Simulation summary

| Crystal | Space group | Case | Functional | Calculated band gap [eV] | observed |
|---|---|---|---|---|---|
| rock-salt MgSe | Fm-3m | (110) slab, 7.8 Å slab | LDA | 1.2 | bulk MgSe (zinc blende, F-43m): band gap = 4.05 eV (300 K) |
| InAlN2 | P3m1 | (11-20) slab, 8.3 Å slab | HSE06@PBE | 2.1 | Al0.5In0.5N (alloy, wurtzite, P63mc): optical gap = 2.56 eV (film, sputtered on sapphire, degenerate n-type 10^20-10^21 cm-3, Burstein-Moss shifted) |
| BiSbSe3 | R3m | freestanding sheet, 1 layer thick | r²SCAN | 0.9 | - |
| Zn2CdS3 | Cmc21 | (100) surface, 11.9 Å film | PBEsol | 2.1 | - |
| AuTlI4 | P21/c | freestanding sheet, 1 layer thick | HSEsol | 1.4 | - |
| ZrCoBi | F-43m | - | r²SCAN | 1.2 | - |
| HfC | P63/mmc | (0001) slab, 9.3 Å slab | PBEsol | 0.4 | - |
| alpha-Ga2O3 | R-3c | - | revPBE | 2.8 | band gap = 5.1 eV (α, corundum) |
| RbRu2Ge2 | Fddd | - | optB88-vdW | 0.0 | - |
| RuPd2NiGe2 | P-4m2 | - | PBEsol | 0.0 | - |
| Ti2CN | R-3m | - | vdW-DF | 0.0 | - |
| α-quartz SiO2 | P3121 | - | PBE0@PBE | 8.3 | band gap = 8.6 eV (XPS valence edge plus core-level electron energy loss onset) |